Simulation summary

* Eu4Pd13Au9 [P-6m2, no. 187]: PBE+U formation energy from the elements -0.3 eV/atom
* SrCaSn2O6 [P4/mmm, no. 123]: DFT-PBE electron effective mass 0.19 m₀
* tin monosulfide, 2D sheet: HSE06@PBE calculated minimum direct band gap 1.905 eV
* La4N2Se3 [Pnnm, no. 58]: DFT-PBE hole effective mass mh* harmonically averaged over directions 1.154 m₀
* WSeTe [P-6m2, no. 187]: r2SCAN+rVV10 calculated minimum direct band gap 0.675 eV
* MoV3O8 [C2/m, no. 12], (001) biaxial strain, ε = +1.5%: DFT (r2SCAN) DOS near EF (about ±0.4 eV) 0.429 states/eV per atom, spin polarization near the Fermi level 95.56 %, maximum spin magnetic moment on a single atom 1.229 μ_B, total energy per atom referenced to zero strain 4.245 meV per atom, average in-plane normal stress (+ tensile, − compressive) 4.505 GPa
* HfWN [P31m, no. 157], (11-20) biaxial strain, ε = +1.6%: DFT (LDA) DOS near EF (about ±0.2 eV) 0.297 states/eV per atom, total energy per atom referenced to zero strain 11.01 meV per atom, average in-plane normal stress (+ tensile, − compressive) 8.399 GPa
* Sn3GeSi2N8 [Pm, no. 6]: PBE0@PBE calculated VBM–CBM gap 3.1 eV
* ScSbO4 [Cmmm], +5.4% shear strain between [001] and [010]: DFT (LDA) hole effective mass mh* harmonically averaged over directions 1.682 m₀
* HfSSe [P3m1, no. 156], [1-100]–[11-20] shear strain: +4.5%: GW (G0W0 from PBE) calculated minimum direct band gap 2.099 eV
* 3C-silicon carbide [F-43m, no. 216], +2% biaxial strain in (111), no Poisson relaxation: GW (G0W0 from PBE) calculated minimum direct band gap 5.368 eV; vs expt.: unstrained SiC (3C, F-43m): smallest direct gap = 6.0 eV (298 K)
* rock-salt zirconium nitride: DFT-PBE elastic stiffness c44 121.6 GPa, VRH Poisson's ratio 0.249, longitudinal wave speed cL in a polycrystal 7.956 km s⁻¹, transverse acoustic velocity vT in polycrystalline form 4.596 km s⁻¹, θD from elastic constants 661.6 K; vs expt.: C44 = 138 GPa (295 K, neutron scattering), Poisson's ratio = 0.26, Debye temperature = 515 K (calorimetric, heat capacity)
* GeSiO4 [C2221, no. 20]: MACE-MPA-0 (machine-learned potential) formation energy from the elements -2.4 eV/atom
* Cd5Zn3S4Se4 [Cm, no. 8]: DFT (r2SCAN) hole effective mass mh* harmonically averaged over directions 0.339 m₀
* Ni2Cu3 [C2/m, no. 12], (001) biaxial strain, ε = -4.5%: DFT (LDA) mean atomic volume 10 A^3/atom
* GaBP2 [R3m, no. 160], (0001) biaxial strain, ε = -2%: PBE+D4 total energy per atom referenced to zero strain 9.980 meV per atom, average in-plane normal stress (+ tensile, − compressive) -5.323 GPa